Simulation summary

formula, symmetry, system, measured, theory, calculated band gap [eV]
NiIBr, -, isolated sheet, -, LDA, 0.0
Pt2Mo-type Ni₂V (001), -, 11.3 Å thin film, -, LDA, 0.0
SnPb₄Se₅ (010), R3̄m, 4.3 Å thin film, -, LAK, 1.6
NaSbSeTe (112̄0), R3m, 10.6 Å thin film, -, SCAN, 1.0
SnGeCr₂Te₆, -, isolated sheet, -, PBEsol, 0.0
Ta₂O₅ (tantalum pentoxide), -, "(010)-oriented slab, thickness of about 13 Å, with substitution of the outermost O by S", -, LDA, 0.0
ZrHfSrBaO₆, Cm, -, -, PBEsol, 3.6
scheelite-type barium molybdate, -, -, "optical gap = 4.5 eV (scheelite, powder, ball-milled 5 h at 500 rpm, crystallite size 24 nm, UV-Vis absorption)", PBE0@PBE, 6.6
AlInPAs, P3m1, -, -, r2SCAN, 1.3
Co (cobalt), -, "(0001)-oriented slab, thickness of about 8 Å, with substitution of the outermost Co by Ni", -, PBEsol, 0.0
CdCl2-type cobalt chloride, -, -, "optical gap = 3.35 eV (single crystal, charge-transfer absorption edge)", LDA, 0.0
AgTi₂ (110), I4/mmm, 12.1 Å thin film, -, LDA (VWN), 0.0